| compound | symmetry | system | theory | remark | result | expt. |
|---|---|---|---|---|---|---|
| CsMnVCl6 | #149 | neutral H in an interstitial position, 27-atom cell | r2SCAN | - | average DOS within approximately ±0.4 eV of the Fermi level 0.189 states/eV per atom; spin polarisation in the vicinity of the Fermi level 100 %; total spin magnetic moment of the cell 22 μB; maximum local spin moment 4.546 μB | - |
| triclinic BiNbO4 | - | Sc-for-Nb substitution (site 1 of 2), 1 in 4 | optB88-vdW | doubtful: it includes the strain energy of another functional's geometry | substitution energy E_sub 1.09 eV | - |
| Tl5AgO2S | #123 | - | LAK | doubtful: it includes the strain energy of another functional's geometry | heat of formation -0.39 eV/atom | - |
| ordered In0.2Al0.8P0.6As0.4 | #44 | - | PET-MAD-S 1.6 (machine-learned potential) | - | Debye temperature derived from elastic moduli 399.6 K | - |
| chalcopyrite CuInTe2 | - | Rh-for-Cu substitution, 1 in 8 | r2SCAN | doubtful: the k-mesh, or the interpolation on it, may be too coarse | unit-cell edge length a 6.226 angstrom; cell length c 12.55 angstrom | - |
| CrCo | #51 | (001) surface plane, 17.2 Å film | r2SCAN | - | E_surf 3.17 J m-2 | - |
| Hf4Nb2C3N3 | #10 | neutral C interstitial, 24-atom cell, from the pure elements | optB86b-vdW | doubtful: it includes the strain energy of another functional's geometry | energy of formation 5.23 eV | - |
| AcAt3 | #176 | (0001) surface plane, 4.9 Å film | HSE06 | - | CBM depth below vacuum 2.96 eV | - |
| Si6C | #160 | neutral Si vacancy (site 11 of 12), 42-atom cell | HISS | - | average DOS within approximately ±0.4 eV of the Fermi level 0.085 states/eV per atom | - |
| Hf2Rh6C | #225 | neutral C vacancy, 36-atom cell | r2SCAN | - | average outward breathing displacement of the defect's nearest neighbours -0.032 angstrom; maximum host-atom displacement 0.077 angstrom | - |
| CrGe2 | #62 | - | PBEsol | - | cell volume per atom 14.0 Å^3/atom | - |
| Sr6AgCu | #163 | Pd-for-Ag substitution, 1 in 4 | r2SCAN | - | average DOS within approximately ±0.4 eV of the Fermi level 0.861 states/eV per atom | - |
| ScAgCuIn | #216 | - | vdW-DF2 | - | average DOS within approximately ±0.4 eV of the Fermi level 0.397 states/eV per atom | - |
| Co3Si2 | #164 | - | optB86b-vdW | - | average DOS within approximately ±0.4 eV of the Fermi level 0.482 states/eV per atom | - |
| CaFe2BiO6 | #146 | - | PBEsol+DMFT | - | maximum PM-phase persistent d-shell moment 4.226 μB; maximum short-time (τ = 0) d-shell moment 4.324 μB | - |
| Ba3Mg4La | P4/mmm | (110) surface, 8.8 Å film | HSEsol | doubtful: it includes the strain energy of another functional's geometry | E_surf 0.55 J m-2 | - |
| Pb3SnSSe3 | #8 | (010) surface plane, 10.6 Å film | r2SCAN | - | VBM depth below vacuum 4.59 eV | - |
| Zr2IrP | #2 | Nb-for-Zr substitution (next to 3 Ir and 4 P), 1 in 16 | HSE12s | - | average DOS within approximately ±0.4 eV of the Fermi level 0.504 states/eV per atom | - |
| BiInO3 | #62 | - | r2SCAN | - | cell volume per atom 13.8 Å^3/atom | volume = 13.99 Å³/atom (diffraction) |
| CdSbO2Cl | P21/m | - | MACE-MPA-0 (machine-learned potential) | - | compression modulus 56 GPa | - |
| SeO3 | #182 | - | r2SCAN | - | unit-cell edge length a 4.510 angstrom; cell length c 4.166 angstrom; calculated density 5.745 g/cm³; mean nearest-neighbour distance 1.833 angstrom; average bond length from Se to its 6 closest atoms 1.833 angstrom | SeO3 (tetragonal, P-421c): density = 3.44 g/cm³ (298 K) |
| ScZrN2 | #166 | O-for-N substitution, 1 in 14 | r2SCAN | - | average DOS within approximately ±0.4 eV of the Fermi level 0.239 states/eV per atom | - |
| HfAu2Zn | #225 | (110) surface plane, 4.6 Å film | r2SCAN+SOC | - | E_surf 1.24 J m-2 | - |
| Ti6MnP2 | #189 | - | PET-OMat-S (machine-learned potential) | - | heat of formation -0.76 eV/atom | - |